First-principles data

YFe4Si2 in Pnnm was studied in r²SCAN, where its volume equals 14.2 Å³/atom.

Within r²SCAN, NaSrAs in F4̄3m, No. 216 is found to have a volume of 31.1 Å³/atom. Experiment gives NaSrAs (P-62m) a volume of 27.04 Å³/atom (diffraction).

SrCuSeF in P4/nmm, No. 129 was studied in r2SCANh, where its volume equals 18.1 Å³/atom. When it is measured, the volume is 18.25 Å³/atom (diffraction).

EuCr2Si2 in I4/mmm was studied in r²SCAN, where its volume equals 18.1 Å³/atom.

Bi₃O₃(OH)F₂ in P1, No. 1 was studied in r²SCAN, where its volume equals 15.4 Å³/atom.

PtI₂ in R3̄, No. 148 was studied in r2SCAN+rVV10, where its volume equals 37.1 Å³/atom.

Within r²SCAN, Rb₂Hg₇ in P3̄m1, No. 164 is found to have a volume of 31.4 Å³/atom.

Within r²SCAN, Rb₂NiBr₂Cl₂ in Cmmm, No. 65 is found to have a volume of 34.1 Å³/atom.